DFT results

| Formula | Symmetry | Theory | Remark | Result | measured |
|---|---|---|---|---|---|
| orthorhombic C1 Mn2 Si1 Sm1 | Cmcm, #63 | DFT (PBE) | 4f moments left out | largest atomic magnetic moment 1.23 μ_B; μ0M 0.45 T; abs(P(EF)) 2 %; magnetic energy difference ΔE = E_other − EFM (lowest-energy other order) 14 meV per magnetic atom | - |
| orthorhombic As3 Co2 Mn3 Ru1 | Amm2, #38 | r2SCAN meta-GGA | - | largest atomic magnetic moment 3.75 μ_B; μ0M 1.19 T; abs(P(EF)) 13 %; magnetic energy difference ΔE = E_other − EFM (lowest-energy other order) 8 meV per magnetic atom | - |
| orthorhombic Al1 O4 W1 | Pmmm, #47 | r2SCAN meta-GGA | - | largest atomic magnetic moment 0.20 μ_B; μ0M 0.00 T; abs(P(EF)) 0.0 %; magnetic energy difference ΔE = E_other − EFM (lowest-energy other order) -18 meV per magnetic atom | - |
| Li3Mn2RhP3 | P4/nmm | r2SCAN meta-GGA | - | largest atomic magnetic moment 3.81 μ_B; μ0M 0.00 T; abs(P(EF)) 0.0 %; magnetic energy difference ΔE = E_other − EFM (lowest-energy other order) -533 meV per magnetic atom | - |
| hexagonal Co1 Nb2 V1 | P-6m2, #187 | r2SCAN meta-GGA | - | largest atomic magnetic moment 1.23 μ_B; μ0M 0.00 T; abs(P(EF)) 0.0 %; magnetic energy difference ΔE = E_other − EFM (lowest-energy other order) -13.3 meV per magnetic atom | - |
| Cs2RhCl4F2 | I4/mmm | r2SCAN+rVV10 | the magnetic order is undecided | largest atomic magnetic moment 0.57 μ_B; μ0M 0.05 T; magnetic energy difference ΔE = E_other − EFM (lowest-energy other order) 0.0 meV per magnetic atom | - |
| CuAc2O4 | I4/mmm | r2SCAN+rVV10 | - | largest atomic magnetic moment 0.50 μ_B; μ0M 0.00 T; magnetic energy difference ΔE = E_other − EFM (lowest-energy other order) -97 meV per magnetic atom | - |
| monoclinic Li2 Mn1 Ni1 O4 | P2/m, #10 | r2SCAN+U | - | largest atomic magnetic moment 2.63 μ_B; μ0M 0.00 T; magnetic energy difference ΔE = E_other − EFM (lowest-energy other order) -34 meV per magnetic atom | - |
| Li3TiCl6 | P4/nmm | r2SCAN meta-GGA | - | largest atomic magnetic moment 0.77 μ_B; μ0M 0.00 T; magnetic energy difference ΔE = E_other − EFM (lowest-energy other order) -24.6 meV per magnetic atom | - |
| rhombohedral B6 Cr4 O15 | R3, #146 | r2SCAN+U | - | largest atomic magnetic moment 2.38 μ_B; μ0M 0.00 T; magnetic energy difference ΔE = E_other − EFM (lowest-energy other order) -41 meV per magnetic atom | - |
| rhombohedral Cl6 Cr5 O9 | R3, #146 | r2SCAN+rVV10 | - | largest atomic magnetic moment 2.23 μ_B; magnetic energy difference ΔE = E_other − EFM (lowest-energy other order) -14 meV per magnetic atom | - |
| rhombohedral Ca2 Fe1 Hg2 O5 | R-3m, #166 | r2SCAN+U | - | largest atomic magnetic moment 3.70 μ_B; μ0M 0.00 T; magnetic energy difference ΔE = E_other − EFM (lowest-energy other order) -102 meV per magnetic atom | - |
| Y2MnCo3 | P63/mmc | r2SCAN meta-GGA | - | largest atomic magnetic moment 3.44 μ_B; μ0M 0.81 T; abs(P(EF)) 38 %; magnetic energy difference ΔE = E_other − EFM (lowest-energy other order) 41 meV per magnetic atom | - |
| CeRh | Pm-3m | DFT (PBE) | - | largest atomic magnetic moment 0.51 μ_B; μ0M 0.15 T; abs(P(EF)) 68 %; magnetic energy difference ΔE = E_other − EFM (lowest-energy other order) 7 meV per magnetic atom | - |
| DyCrO4 | I41/amd | r2SCAN+U | 4f moments left out | largest atomic magnetic moment 0.80 μ_B; μ0M 0.15 T; magnetic energy difference ΔE = E_other − EFM (lowest-energy other order) 5 meV per magnetic atom | DyCrO4 (scheelite, I41/a): ordered moment 9.67 μB (for Dy, 1.2 K, neutron powder diffraction) |
| rhombohedral Fe2 O4 Y1 | R-3m, #166 | r2SCAN meta-GGA | - | largest atomic magnetic moment 3.55 μ_B; μ0M 0.00 T; abs(P(EF)) 0.0 % | - |
| CeIr3Si2 | Imma | DFT (PBE) | - | largest atomic magnetic moment 0.59 μ_B; μ0M 0.00 T; abs(P(EF)) 0.0 %; magnetic energy difference ΔE = E_other − EFM (lowest-energy other order) -3 meV per magnetic atom | - |
| D03 Fe3Al | - | DFT (PBE) | - | largest atomic magnetic moment 2.40 μ_B; μ0M 1.47 T; abs(P(EF)) 52 %; magnetic energy difference ΔE = E_other − EFM (lowest-energy other order) 51 meV per magnetic atom | ordered moment 2.14 μB (ordered bcc, for Fe, Fe site with eight Fe neighbours), saturation magnetisation 1.4 T |
| monoclinic H1 K1 O6 Os2 | Cc, #9 | r2SCAN+rVV10 | - | largest atomic magnetic moment 0.93 μ_B; μ0M 0.00 T | - |
| tetragonal Ag1 Gd2 Pd5 | P4/mmm, #123 | r2SCAN meta-GGA | - | largest atomic magnetic moment 7.04 μ_B; μ0M 0.00 T; abs(P(EF)) 0.0 % | - |
| monoclinic Ba1 Eu1 O4 Si1 | Cm, #8 | DFT (PBE) | - | largest atomic magnetic moment 6.61 μ_B; μ0M 0.73 T; abs(P(EF)) 100 %; magnetic energy difference ΔE = E_other − EFM (lowest-energy other order) 1 meV per magnetic atom | - |
| orthorhombic Ba1 Mn1 O6 Si2 | Pmn2_1, #31 | r2SCAN+U | - | largest atomic magnetic moment 4.09 μ_B; μ0M 0.00 T; magnetic energy difference ΔE = E_other − EFM (lowest-energy other order) -19 meV per magnetic atom | - |
| hexagonal Eu1 Ge1 Zn1 | P6_3/mmc, #194 | r2SCAN meta-GGA | - | largest atomic magnetic moment 6.82 μ_B; μ0M 1.20 T; abs(P(EF)) 94 %; magnetic energy difference ΔE = E_other − EFM (lowest-energy other order) 18 meV per magnetic atom | saturation moment per atom 2.333 μB (hexagonal ZrBeSi-type, single crystal, in a saturating field, 1.8 K, SQUID magnetometry) |
| rhombohedral Co3 Cr1 Li1 S5 | R-3m, #166 | r2SCAN meta-GGA | - | largest atomic magnetic moment 2.75 μ_B; magnetic energy difference ΔE = E_other − EFM (lowest-energy other order) -116.7 meV per magnetic atom | - |